First-principles data

Task: estimate the WC result for the (100) surface plane of MgCdZn$_{4}$O$_{6}$ (No. 12) (13.0 Å slab).
Answer: ionisation energy 5.45 eV

Task: estimate the DFT-HSE06 result for the (100) surface of BaGeO3 (P212121) (4.6 Å film).
Answer: ionisation energy 6.81 eV

Q: What does DFT (LDA) give for a film with its surfaces parallel to the (100) planes of CuAsSe$_{2}$ (thickness ≈ 8 Å, indices referred to the ordered cell)?
A: The ionisation energy is 5.10 eV.

Q: What does DFT-r2SCAN give for the (11-20) surface of Al2PSb (R3m) (8.2 Å film)?
A: The ionisation energy is 5.34 eV.

Q: What does rVV10 give for a 2D sheet of RhBr$_{3}$ (No. 12) (3-layer)?
A: The ionisation energy is 6.13 eV.

Task: estimate the AM05 result for the (100) surface plane of CdZn$_{3}$O$_{4}$ (No. 121) (11.7 Å slab).
Answer: ionisation energy 6.11 eV

Task: estimate the DFT-HSE06 result for the (001) surface plane of GdRuO$_{4}$ (No. 14) (3.6 Å slab) (remark: not the ground state).
Answer: ionisation energy 5.59 eV

Q: What does DFT-PBEsol give for the (110) surface of zircon-type ScAsO4 (I41/amd) (9.5 Å film)?
A: The ionisation energy is 7.88 eV.

Task: estimate the DFT-HSE06 result for the (100) surface of BaAg2GeS4 (I222) (10.0 Å film) (remark: doubtful: a label or description may not fit the structure that was computed).
Answer: ionisation energy 5.83 eV

Task: estimate the DFT-r2SCAN result for the (010) surface plane of CdHgZnSe$_{3}$ (No. 8) (8.4 Å slab).
Answer: ionisation energy 5.83 eV

Task: estimate the r²SCAN+D3(BJ)-ATM result for the (100) surface plane of Sr$_{2}$CdAs$_{2}$ (No. 36) (6.6 Å slab).
Answer: ionisation energy 3.94 eV

Q: What does rev-vdW-DF2 give for the (10$\bar{1}$1) surface plane of SrBi$_{2}$O$_{6}$ (No. 193) (6.6 Å slab)?
A: The ionisation energy is 6.96 eV.

Task: estimate the DFT-HSE06 result for the (100) surface plane of CaTl$_{2}$I$_{4}$ (No. 12) (6.5 Å slab).
Answer: ionisation energy 6.26 eV

Task: estimate the rVV10 result for a 2D sheet of CaPb$_{2}$Br$_{6}$ (No. 12) (2-layer).
Answer: ionisation energy 7.03 eV

Q: What does DFT (LDA) give for the (100) surface plane of ZnIn$_{2}$SnSb$_{4}$ (No. 121) (9.6 Å slab)?
A: The ionisation energy is 4.84 eV.

Task: estimate the DFT-HSE06 result for the (010) surface of YZrSe3 (P21/m) (3.8 Å film).
Answer: ionisation energy 4.67 eV

In the lab, SnI2 (C2/m) shows an ionisation energy of 5.64 eV (film, UPS).
Task: estimate the MGGAC result for a 2D sheet of SnI$_{2}$ (No. 12) (2-layer).
Answer: ionisation energy 6.15 eV

Task: estimate the SG4 result for the (11$\bar{2}$0) surface plane of MgSn$_{2}$As$_{2}$ (No. 166) (6.1 Å slab).
Answer: ionisation energy 4.16 eV

Task: estimate the sX-LDA result for a sheet of W2Se3Te (P2/m) (2 layers).
Answer: ionisation energy 4.99 eV

Task: estimate the DFT-HSE06 result for the (10$\bar{1}$0) surface plane of rhombohedral NaN$_{3}$ (7.4 Å slab).
Answer: ionisation energy 4.78 eV

Task: estimate the DFT-HSE06 result for the (11$\bar{2}$0) surface plane of MgZn$_{3}$Se$_{3}$Te (No. 160) (6.2 Å slab).
Answer: ionisation energy 6.15 eV

Task: estimate the HSEsol result for the (010) surface of alpha-RuP4 (P21/c) (4.7 Å film).
Answer: ionisation energy 5.78 eV

Task: estimate the vdW-DF2 result for a 2D sheet of ZrP$_{2}$O$_{6}$F$_{2}$ (No. 164) (3-layer).
Answer: ionisation energy 8.35 eV

Q: What does DFT-HSE06 give for the (010) surface plane of Sr$_{2}$MgSb$_{2}$ (No. 36) (8.8 Å slab)?
A: The ionisation energy is 3.41 eV.